First-principles data

With r2SCAN meta-GGA, we obtain for orthorhombic lithium thioindate a clamped-ion permittivity ε<sub>∞</sub> computed with the r2SCAN functional of 4.62. Calculations on Li<sub>2</sub>AgGeO<sub>4</sub> (P4/nmm, tetragonal) with HSE06 hybrid DFT yield a HSE06 band gap of 1.16 eV. With r2SCAN meta-GGA, we obtain for Sr<sub>3</sub>CdPb<sub>2</sub> intermetallic (P-3m1, trigonal) an enthalpy of formation of -0.60 eV atom⁻¹. Calculations on thortveitite-type magnesium pyroarsenate with r²SCAN+rVV10 yield a calculated band gap of 4.31 eV. With r2SCAN meta-GGA, we obtain for Hf2Ta3C3N2 (I4/mmm) a cohesive energy of the solid of 8.05 eV atom⁻¹ and a Fermi-level density of states of 0.29 per eV per atom. With r²SCAN+rVV10, we obtain for wurtzite beryllium oxide a magnetization M of 0.00 μ_B/atom. Calculations on akimotoite (magnesium metasilicate) (R-3, rhombohedral) with r2SCAN meta-GGA yield a B<sub>0</sub> of 212 GPa. In experiments on it, the bulk modulus is 212 GPa (ilmenite, 300 K). With r²SCAN+rVV10, we obtain for Rb<sub>3</sub>CuCl<sub>5</sub> (rubidium copper chloride) (C2/c, monoclinic) an average volume per atom of 29.0 Å³/atom. Calculations on Co<sub>2</sub>CrCl<sub>6</sub> (cobalt chromium chloride) (Pnnm, orthorhombic) (transition: Néel) with r²SCAN+U+rVV10 fit to orders yield a T_N^MF (total-energy mapping) of 168 K, a Curie-Weiss temperature from energy mapping of -174 K, a magnon bandwidth from energy mapping of 28 meV and a magnon velocity v<sub>m</sub> by energy-mapping analysis of 12.2 km s⁻¹. With DFT (PBE), we obtain for Eu2PCl (R-3m) a calculated band gap of 0.00 eV. With r2SCAN meta-GGA, we obtain for sodium tantalate (NaTaO<sub>3</sub>) (R-3, rhombohedral) (without spin polarization) an enthalpy of formation of -2.87 eV atom⁻¹. In experiments on NaTaO3 (orthorhombic perovskite, Pnma), the formation enthalpy is -1378 kJ/mol (powder, 298 K, oxide melt solution calorimetry with thermochemical cycle). With r2SCAN meta-GGA, we obtain for Li3Al2CrO6 (C2/m) a volumetric mass density of 3.73 g/cc, a decomposition energy ΔE<sub>d</sub> (compound minus competing phases) of 6 meV atom⁻¹ and a cohesive energy of the solid of 5.48 eV atom⁻¹. With r2SCAN meta-GGA, we obtain for PaCo3B2 (P6/mmm) a volumetric mass density of 11.02 g/cc, a decomposition energy ΔE<sub>d</sub> (compound minus competing phases) of -35 meV atom⁻¹, a cohesive energy of the solid of 5.92 eV atom⁻¹ and a Fermi-level density of states of 0.40 per eV per atom. Calculations on FeNiAl<sub>2</sub> intermetallic (Fm-3m, cubic) with DFT (PBE) yield a magnetization M of 0.00 μ_B/atom. With r²SCAN+U, we obtain for V<sub>2</sub>SbO<sub>6</sub> (P4<sub>2</sub>/mnm, tetragonal) a calculated smallest direct gap of 0.45 eV. Calculations on glaserite tripotassium sodium disulfate with DFT (PBE) yield an enthalpy of formation of -1.85 eV atom⁻¹.